Nb$_{3}$TaRb$_{4}$N$_{8}$ (No. 81) was studied in SevenNet-l3i5 (machine-learned potential) (remark: without LO-TO splitting), where its ω$_{max}$(Γ) equals 1004 cm-1.

Within r2SCAN, URe2 (Fd-3m) (remark: doubtful) is found to have a V/N of 18.2 Å³ per atom. In the lab, URe2 (P63/mmc) shows a volume of 18.24 Å³/atom (diffraction).

Within r2SCAN, TlLa$_{2}$RbSe$_{4}$ (No. 187) is found to have a V/N of 33.3 Å³ per atom.

Pb$_{5}$SiC$_{4}$ (No. 160) was studied in PET-MAD-S 1.6 (machine-learned potential) (remark: doubtful: it includes the strain energy of another functional's geometry), where its formation energy equals 0.83 eV per atom.

W2SSe2Te (P3m1) (+0.8% biaxial strain in the (0001) plane) was studied in LDA, where its computed bandgap energy equals 0.53 eV.

ZrHf$_{3}$Se$_{3}$Te$_{5}$ (No. 156) (at 3 GPa) was studied in r2SCAN+rVV10, where its density of states N(E) averaged over approximately E$_{F}$ ± 0.4 eV equals 0.215 states/eV per atom.

Within r2SCAN+rVV10, AlMo$_{4}$W$_{2}$Ti (No. 166) (R-3m order with 50% unlike pairs) (remark: doubtful: it includes the strain energy of another functional's geometry) is found to have an energy relative to the R$\bar{3}$m ordering with 100% unlike pairs of 30.66 meV/atom.

Ni$_{5}$PtFe$_{2}$ (No. 65) was studied in PBEsol, where its density of states N(E) averaged over approximately E$_{F}$ ± 0.2 eV equals 0.795 states/eV per atom, its degree of spin polarisation around E$_{F}$ equals -59.50 % and its largest single-site spin moment (m$_{max}$) equals 2.897 Bohr magnetons.

Bi$_{2}$Sn$_{8}$AsP$_{3}$ (No. 6) was studied in LDA, where its V/N equals 24.8 Å³ per atom.

Zn$_{3}$Mg$_{3}$Se$_{5}$Te (No. 156) was studied in SevenNet-l3i5 (machine-learned potential), where its formation energy equals -0.92 eV per atom.

SnFe$_{2}$Sr$_{3}$Se$_{9}$ (No. 164) was studied in PBEsol, where its magnetic moment equals 0.34 Bohr magnetons per atom.

Within EAM (force field), Ni$_{3}$Pt$_{2}$Co$_{2}$ (No. 12) (+2.4% uniaxial strain along [010]) is found to have a strain energy of 1.945 meV/atom and an axial stress under uniaxial loading (tensile positive) of 2.310 GPa.

La$_{4}$Mg$_{3}$Ge (No. 123) (+1.5% biaxial strain in the (110) plane) was studied in MS-B86bl, where its density of states N(E) averaged over approximately E$_{F}$ ± 0.2 eV equals 0.971 states/eV per atom.

Within HSE06, Sc3CoGaAl2SnGe (Ima2) is found to have a formation energy of -0.65 eV per atom.

Within PBEsol, CuCsC$_{2}$ (No. 123) is found to have an optical extinction coefficient at a wavelength of 193 nm of 0.376.

C28H22O2S4 (P21/c) (at 1 GPa) was studied in DD-r2SCANH, where its computed direct band gap equals 2.181 eV.

Ru$_{8}$Ir (No. 139) was studied in optB88-vdW, where its computed bandgap energy equals 0.00 eV.

NbScBa$_{2}$O$_{6}$ (No. 38) was studied in LDA, where its orientationally averaged effective hole mass (harmonic average) equals 1.646 m_e.

CdCu$_{2}$SiSe$_{2}$Te$_{2}$ (No. 42) (-0.75% biaxial strain in the (100) plane) was studied in r2SCAN50, where its computed direct band gap equals 3.541 eV.

RuNi2Si4 (R-3m) was studied in PBEsol, where its V/N equals 13.2 Å³ per atom.

MnF$_{3}$ (No. 221) (spins alternating (111) planes) was studied in PBEsol, where its theoretical density equals 3.301 g/cm^3 and its average nearest-neighbor distance ⟨d$_{NN}$⟩ equals 1.916 angstrom. Experimentally, MnF3 (triclinic, distorted rhombohedral, P-1) has a density of 3.66 g/cm³ (powder, X-ray diffraction).

Within PBEsol, In$_{5}$Zr$_{4}$Zn (No. 123) is found to have a K$_{0}$ of 91 GPa.

Hf4FeCu3 (P4/mmm) was studied in PBEsol, where its polycrystalline shear wave velocity equals 1.830 km s⁻¹ and its Debye temperature (elastic) equals 243.7 K.

Within LDA, VAu4 (C2/m) (+2% biaxial strain in the (100) plane) is found to have a density of states N(E) averaged over approximately E$_{F}$ ± 0.4 eV of 0.804 states/eV per atom and a largest single-site spin moment (m$_{max}$) of 2.134 Bohr magnetons. In the lab, unstrained VAu4 (I4/m) shows an ordered moment of 1 μB (for V, pulsed-field magnetization).

TlNp$_{3}$ (No. 221) was studied in LDA (remark: doubtful), where its V/N equals 20.5 Å³ per atom. When it is measured, the volume is 26.16 Å³/atom (diffraction).

Ga$_{2}$Ni$_{12}$MoTa (No. 139) was studied in MACE-MPA-0 (machine-learned potential), where its lowest zone-centre optic mode frequency (negative when imaginary) equals 105.6 cm-1.

Mo$_{3}$NbSSe$_{7}$ (No. 6) was studied in optB88-vdW (remark: doubtful: it includes the strain energy of another functional's geometry), where its formation energy equals -0.78 eV per atom.

PdBaS$_{2}$ (No. 63) (-3% biaxial strain in the (001) plane) was studied in r2SCAN, where its V/N equals 24.8 Å³ per atom.

Cu$_{2}$NaKC$_{4}$ (No. 123) was studied in r2SCAN, where its computed direct band gap equals 1.673 eV.

Within PBEsol, Ag$_{5}$Pt$_{3}$ (No. 123) is found to have a Hill shear modulus of 49.74 GPa, an isotropic Young's modulus in the Voigt–Reuss–Hill (VRH) scheme of 135.6 GPa, a ΔE (vs. R$\bar{3}$m phase) of 24.01 meV/atom, a ν$_{VRH}$ of 0.363, a longitudinal wave velocity of the polycrystalline aggregate of 3.967 km s⁻¹ and a polycrystalline shear wave velocity of 1.841 km s⁻¹.

BiYSr$_{2}$O$_{2}$Te$_{3}$ (No. 8) (+1.2% biaxial strain in the (001) plane) was studied in PBEsol, where its V/N equals 27.4 Å³ per atom.

Within vdW-DF3-opt1, Cu3AgO4 (Fmmm) (remark: doubtful: the average over energy may be far from the value at the Fermi level itself, and can even change the other way) is found to have a density of states N(E) averaged over approximately E$_{F}$ ± 0.4 eV of 0.511 states/eV per atom.